We ran r2SCAN+rVV10 on ordered Ge$_{0.4}$Si$_{0.6}$Se (No. 2) and found that its volume is 24.8 Å^3/atom.
When cesium manganese iridium hydride (CsMnIrH$_{6}$) (No. 19) is calculated with r2SCAN meta-GGA, the volume is 12.0 Å^3/atom.
When ScMoBe4 (P63/mmc) is calculated with r2SCAN meta-GGA, the volume is 11.6 Å^3/atom.
When potassium manganese arsenide (KMnAs) (No. 129) is calculated with r2SCAN+rVV10, the volume is 24.2 Å^3/atom.
We ran r2SCAN meta-GGA on Nb$_{3}$C$_{3}$Sb (No. 123) and found that its volume is 14.1 Å^3/atom.
When ZrBaSe$_{2}$S (No. 62) is calculated with r2SCAN+rVV10, the volume is 26.2 Å^3/atom.
When Ta$_{2}$NbCo$_{9}$ intermetallic (No. 166) is calculated with r2SCAN meta-GGA, the volume is 11.9 Å^3/atom.
When iron hafnium zirconium nitride (FeHf$_{2}$ZrN$_{5}$) (No. 12) is calculated with r2SCAN meta-GGA, the volume is 12.7 Å^3/atom.
When HoNiPb$_{5}$ intermetallic (No. 11) is calculated with r2SCAN meta-GGA, the volume is 26.7 Å^3/atom.
Experiment gives Sr3V2O8 (R-3m) a volume of 14.10 Å³/atom (diffraction). We ran r2SCAN meta-GGA on Sr3V2O8 (R-3m) and found that its volume is 14.1 Å^3/atom.
When holmium copper oxide (Ho$_{2}$CuO$_{4}$) (No. 139) is calculated with r2SCAN meta-GGA, the volume is 12.0 Å^3/atom.
When BaY3InSi2 (Pmmn) is calculated with r2SCAN meta-GGA, the volume is 28.5 Å^3/atom.
We ran r2SCAN+U on Ni$_{2}$SiO$_{5}$ (No. 12) and found that its volume is 10.6 Å^3/atom.
Measurements on Ni3TeO6 (R3) find a volume of 10.37 Å³/atom (292 K, diffraction). When Ni$_{3}$TeO$_{6}$ (No. 58) is calculated with r2SCAN+U, the volume is 10.8 Å^3/atom.
We ran HSEsol on Ba4Mg5In2P8 (Fddd) and found that its volume is 24.3 Å^3/atom.
When RhAg$_{2}$SiSe$_{5}$ (No. 11) is calculated with r2SCAN+rVV10, the volume is 22.7 Å^3/atom.
Experimentally, Lu2O3 (I213) has a volume of 13.94 Å³/atom (diffraction). We ran r2SCAN meta-GGA on monoclinic Lu2O3 (C2/m) (no spin) and found that its volume is 12.8 Å^3/atom.
We ran r2SCAN+U on nickel oxide (Ni$_{2}$O$_{3}$) (No. 148) and found that its volume is 9.1 Å^3/atom.
We ran r2SCAN meta-GGA on titanium indium boride (Ti$_{4}$In$_{3}$B$_{2}$) (No. 123) and found that its volume is 15.7 Å^3/atom.
We ran r2SCAN meta-GGA on TiCr$_{2}$Ir$_{3}$ intermetallic (No. 12) and found that its volume is 14.1 Å^3/atom.
We ran r2SCAN+rVV10 on CrHfO5 (C2/m) and found that its volume is 12.5 Å^3/atom.
We ran r2SCAN meta-GGA on lanthanum zinc oxide (La$_{2}$ZnO$_{4}$) (No. 139) and found that its volume is 14.6 Å^3/atom.
We ran r2SCAN meta-GGA on B$_{2}$S (No. 141) and found that its volume is 10.2 Å^3/atom.
We ran DFT (PBEsol) on Y10TiB16O3 (P-3m1) and found that its volume is 11.8 Å^3/atom.